First-principles data

Crystal & Symmetry & System & Method & Result & lab value \\
\hline
perovskite RbMnF3 & Pm-3m, no. 221 & (001)-plane biaxial strain: +2%, cell clamped out of plane & AM05 & highest spin magnetic moment among all atomic sites 4.533 μB; strain energy per atom 5.404 meV atom⁻¹; mean in-plane stress σ∥ (positive = tensile) 2.716 GPa & - \\
orthorhombic LiCuVO4 & Imma, no. 74 & (010)-plane biaxial strain: -3% & DFT (PBEsol) & highest spin magnetic moment among all atomic sites 0.598 μB; strain energy per atom 12.32 meV atom⁻¹ & unstrained LiCuVO4 (orthorhombically distorted inverse spinel, Imma): ordered moment 0.31 μB (single crystal, for Cu, elastic neutron diffraction) \\
rhombohedral BaB2MnO6 & R-3c, no. 167 & - & PBE+U & highest spin magnetic moment among all atomic sites 3.190 μB & - \\
orthorhombic Li2InFeS4 & F222, no. 22 & - & DFT (PBE) & highest spin magnetic moment among all atomic sites 3.406 μB & - \\
Ca7MnIr2O12 & R32 & - & r2SCAN meta-GGA & highest spin magnetic moment among all atomic sites 4.360 μB & - \\
monoclinic K2CoTe2O6 & C2/m, no. 12 & - & r2SCAN meta-GGA & highest spin magnetic moment among all atomic sites 2.700 μB & - \\
orthorhombic Lu4Ni2C5 & Pmm2, no. 25 & - & DFT (PBE) & highest spin magnetic moment among all atomic sites 0.000 μB & - \\
triclinic Sr2IrCoO6 & P-1, no. 2 & - & r2SCAN meta-GGA & highest spin magnetic moment among all atomic sites 2.760 μB & - \\
tetragonal Li2CdFeO3 & P42/mnm, no. 136 & - & PBE+U & highest spin magnetic moment among all atomic sites 3.740 μB & - \\
orthorhombic Sc2Mn4Al3C3 & Cmcm, no. 63 & - & DFT (PBE) & highest spin magnetic moment among all atomic sites 0.000 μB & - \\
rhombohedral KGdSeTe & R3m, no. 160 & (0001)-plane biaxial strain: +2.25%, cell clamped out of plane & DFT (PBE) & highest spin magnetic moment among all atomic sites 6.759 μB; strain energy per atom 7.405 meV atom⁻¹; mean in-plane stress σ∥ (positive = tensile) 1.585 GPa & - \\
AgDyO2 & I41/amd & - & HSE03 & highest spin magnetic moment among all atomic sites 4.940 μB & - \\